DFT results

Na3BrI2 (#9) by DFT-r2SCAN → calculated energy gap 4.34 eV
wurtzite gallium(III) phosphide (#186), +1.12% [1-100]/[11-20] shear strain by PBEsol+D3 → calculated energy gap 1.29 eV; vs observed: GaP (P63mc): band gap 2.19 eV (nanostructure, film, 10 K, photoluminescence excitation)
Ba8Cu3Au3Zn2 (P1) by optPBE-vdW → calculated energy gap 0.00 eV
CoLaSi2 (#63), in the LaRhSi2 lattice by DFT-r2SCAN → calculated energy gap 0.00 eV
PtNiCs4Se4 (#8) by GW (G0W0@r²SCAN) → calculated energy gap 1.73 eV
CuFeSbAsSe6 (#146) by DFT-r2SCAN → calculated energy gap 0.00 eV
rutile stannic oxide (#136), +2.25% [110]/[001] shear strain by DD-r²SCANH → calculated energy gap 3.84 eV; vs observed: unstrained SnO2 (rutile, P42/mnm): band gap 3.5 eV
CaBNO5 (P3121) by DFT-HSE06 → calculated energy gap 5.25 eV
Li5HF4 (#166), ε_biax = +4.5% in the (0001) plane, all other strains zero by DD-RSH-CAM (remark: doubtful: the k-mesh, or the interpolation on it, may be too coarse) → calculated energy gap 8.93 eV
Ga3Mo2Si (#43) by DFT-r2SCAN → calculated energy gap 0.00 eV
V2MoO8 (C2/m), at 6 GPa by SOGGA → calculated energy gap 0.00 eV
CaMg3La2Pt4 (C222) by N12 → calculated energy gap 0.00 eV
wurtzite indium(III) antimonide (#186) by PBEsol+D3 → calculated energy gap 0.00 eV; vs observed: InSb (sphalerite, F-43m): band gap 0.18 eV (at Γ)
SrMg4O5 (C2/m) by DFT-HSE06 → calculated energy gap 5.14 eV
Cu4CdMgO6 (#25) by PBEsol+U → calculated energy gap 0.00 eV
FeCo2Pt4Ni (P2/m), +1% biaxial strain in the (100) plane by N12 → calculated energy gap 0.00 eV
CBrN (#160), in the CIN lattice by HSE06+D3 → calculated energy gap 6.66 eV
InCdCsCl6 (#149) by AM05 → calculated energy gap 3.69 eV
Zn7BaO8 (#156) by DFT-PBEsol → calculated energy gap 0.80 eV
RhMnCl6 (#5), up-up-down spin configuration by rev-vdW-DF2 (remark: doubtful: the gap is so narrow that the bands may be crossed or inverted) → calculated energy gap 0.09 eV
AgRu5Mo4 (#12) by HISS → calculated energy gap 0.00 eV
TaMo3O8 (R-3) by DFT-PBEsol → calculated energy gap 0.00 eV
NbMo2Te6 (#12), in the Mo2VTe6 lattice by DFT-HSE06 → calculated energy gap 0.00 eV
CdNiLa2O6 (#148) by DFT (LDA) → calculated energy gap 1.13 eV
Ag4S3 (#141) by DFT-HSE06 → calculated energy gap 0.00 eV
AgCuSb2Se4 (#31) by DFT-HSE06 → calculated energy gap 1.25 eV
C8H18N2Te4 (C2/m) by HSE06+D3(BJ) → calculated energy gap 1.28 eV
C8H2Cl4O4 (#12) by HSEsol → calculated energy gap 4.45 eV
beta-lithium orthotantalate, uniaxial [001] strain of +2% by DFT-HSE06 → calculated energy gap 6.24 eV; vs observed: unstrained Li3TaO4 (C2/c): smallest direct gap 4.85 eV (diffuse reflectance)
HgRb2Cs2Sb2 (#166) by AM05 → calculated energy gap 0.89 eV
GeBiTe3 (#148) by HSE06+D3 → calculated energy gap 0.92 eV
Co7Hf2 (#12) by DFT (LDA) → calculated energy gap 0.00 eV